When PtNiAl2 (Pmn2_1, #31) (biaxially strained by +1.5% in the (100) plane) is calculated with PBE, the longest Pt bond length in the first coordination shell is 2.842 Å and the ε_⊥ (normal to the (100) plane) is -1.335 %.
Measurements on unstrained Ta2O5 (Pmmm) find a volume of 12.73 Å³/atom (diffraction). When Ta2O5 (Pmm2, #25) (-0.8% [010] uniaxial strain) is calculated with PET-OMat-S+D3(BJ) (machine-learned potential), the cell volume per atom is 12.5 Å^3/atom.
We ran SevenNet-l3i5 (machine-learned potential) on Y2LuScO6 (P-6m2) and found that its ΔH_f is -3.54 eV atom⁻¹.
We ran PBEsol on NaTa3O8 (Pmmn, #59) (ε = +2.4% along [010], all other strain components zero) and found that its calculated E_g^dir is 3.134 eV.
When BaCaSn2O6 (P4/mmm, #123) (in the unit cell of BaPbSn2O6) is calculated with PBE, the effective mass of electrons is 0.15 mₑ.
We ran PBE0 on Sc2InGaN4 (Pmmm, #47) (remark: doubtful: the step to a band edge, which was taken from another method's bands, may not hold here) and found that its calculated band gap is 2.23 eV.
When Co2PtNi (Pmmm, #47) is calculated with PBEsol, the D(E) averaged from about 0.2 eV below to about 0.2 eV above E_F is 1.149 states/eV per atom, the average Fermi velocity is 2.823 10⁵ m/s, the degree of spin polarisation around E_F is -71.65 % and the highest spin moment of any atom is 1.847 Bohr magnetons.
We ran PBE on FeCo2Si6 (P-3m1, #164) (+1% [0001] uniaxial strain) and found that its D(E) averaged from about 0.2 eV below to about 0.2 eV above E_F is 0.527 states/eV per atom.